Computed values

1. YCuOTe (P4/nmm): CAM-B3LYP theoretical band gap E_g 4.9 eV
2. AlB2P3 (P3m1), at 2.5 GPa: r2SCAN atomic volume 14 Å³/atom
3. Ba4Y3BiO10 (P1): SevenNet-0+D3(BJ) (machine-learned potential) atomic volume 21 Å³/atom
4. W2MoGeC4 (P3m1): HSE06 B_0 238 GPa
5. KMg4Bi3 intermetallic (P4/mmm): PET-MAD-S 1.6+D3(BJ) (machine-learned potential) (remark: without LO-TO splitting) highest Γ-point phonon frequency 255 cm-1
6. CsNaNb2O6 (Pm): PBEsol (remark: doubtful: it relaxed to a cell whose proportions differ from the given one's by over 8%) shear sound speed (polycrystalline) 2.387 km/s, elastic Debye temperature θ_D 320.7 K
7. lithium radium antimonide Li4RaSb2 (R-3m), biaxial ε_∥ = +0.5%, (0001) plane: HSE06 a 4.813 angstrom, c lattice constant 26.86 angstrom, volumetric mass density 4.596 g/cm3, average nearest-neighbor distance 2.930 angstrom, shortest Sb–neighbor distance in the first coordination shell 2.797 angstrom, longest Sb bond length in the first coordination shell 3.044 angstrom
8. Nb4WCN4 (P-6m2): HSE06 atomic volume 11 Å³/atom
9. TiSn3SSe7 (P3m1): r²SCAN+D3(BJ) formation energy from the elements -0.7 eV atom⁻¹
10. K2LiScI5Br (Cm): PBEsol theoretical band gap E_g 2.2 eV
11. ZnAlPSe (R3m), +2.4% biaxial strain in (0001), no Poisson relaxation: PET-OMAD-S (machine-learned potential) E(ε) − E(0) 12.88 meV/atom, avg. in-plane stress (+ = tension) 3.833 GPa
12. orthorhombic magnesium silicon nitride, biaxial ε_∥ = -0.8%, (001) plane: r2SCAN static k value 8 [observed: unstrained MgSiN2 (Pna21): static permittivity = 10 (powder)]
13. In2GaN3 (P3m1): r2SCAN a 3.415 angstrom, c lattice constant 8.423 angstrom, volumetric mass density 6.663 g/cm3, average nearest-neighbor distance 2.047 angstrom
14. BVO (C2/m), in the InVO4 lattice: SevenNet-l3i5 (machine-learned potential) (remark: without LO-TO splitting) highest Γ-point phonon frequency 925 cm-1 [observed: unstrained BiVO4 (monoclinic, C2/c): highest zone-centre phonon = 825 cm⁻¹ (powder, Raman spectroscopy)]
15. AgCd2InS4 (I-42m): r²SCAN+D3(BJ)-ATM atomic volume 25 Å³/atom
16. Sr4BaS5 (I4/mmm): LDA formation energy from the elements -2.3 eV atom⁻¹
17. KAgZn3S3O (Cm): SevenNet-0 (machine-learned potential) (remark: doubtful: the cell is unstable against strain in DFT) G_VRH 15.33 GPa, Hill-averaged Young's modulus 40.80 GPa, ν (Hill average) 0.331, polycrystalline longitudinal sound velocity 3.807 km/s, shear sound speed (polycrystalline) 1.915 km/s, elastic Debye temperature θ_D 235.2 K
18. Hg7SeTe6 (R3m): r2SCAN formation energy from the elements -0.2 eV atom⁻¹
19. TiNbCAs (P-6m2): PET-OMat-S (machine-learned potential) atomic volume 14 Å³/atom
20. LaTeF (R-3m): r2SCAN frequency of the lowest Γ-point optical mode (negative values denote imaginary frequencies) 14.26 cm-1, mean high-frequency relative permittivity 5.928, n_avg (long-wavelength limit, mean over directions) 2.435
21. MnNbAl intermetallic (P63/mmc): PBEsol C33 282.6 GPa, C44 45.21 GPa, largest single-site spin moment (m_max) 2.397 μB, ν (Hill average) 0.317, polycrystalline longitudinal sound velocity 5.962 km/s, shear sound speed (polycrystalline) 3.089 km/s
22. TiNiIn (P63/mmc): HSE06 theoretical band gap E_g 0.0 eV
23. TaW2Ru intermetallic (F-43m): PET-OMat-S (machine-learned potential) (remark: without LO-TO splitting) highest Γ-point phonon frequency 188 cm-1
24. Hf2CN4 (P-3m1): MACE-MPA-0 (machine-learned potential) B_0 156 GPa
25. BaSnTeO6 (P-6c2): DD-r²SCANH theoretical band gap E_g 6.1 eV
26. lithium sodium hafnium telluride Li2Na2HfTe4 (C222): PET-OMat-S (machine-learned potential) (remark: without LO-TO splitting) highest Γ-point phonon frequency 460 cm-1
27. zirconium hafnium tantalum nitride ZrHf2TaN4 (P2/m): HSE06 theoretical band gap E_g 0.0 eV
28. ScZr4Tl intermetallic (Cmmm): HSE06 (remark: without LO-TO splitting) highest Γ-point phonon frequency 219 cm-1
29. zinc lanthanum vanadium oxide ZnLa2VO6 (R-3): r2SCAN magnetic moment 0.1 μB/atom
30. Ta2W2Nb intermetallic (I4mm): PET-OMAD-S (machine-learned potential) (remark: without LO-TO splitting) highest Γ-point phonon frequency 209 cm-1
31. B2 RhGa: MS-PBEl atomic volume 14 Å³/atom [observed: volume = 13.55 Å³/atom (diffraction)]
32. Sc3AgAl2 (P4/mmm): HSE06 C44 78.46 GPa, ν (Hill average) 0.284, polycrystalline longitudinal sound velocity 5.713 km/s, shear sound speed (polycrystalline) 3.135 km/s, elastic Debye temperature θ_D 385.6 K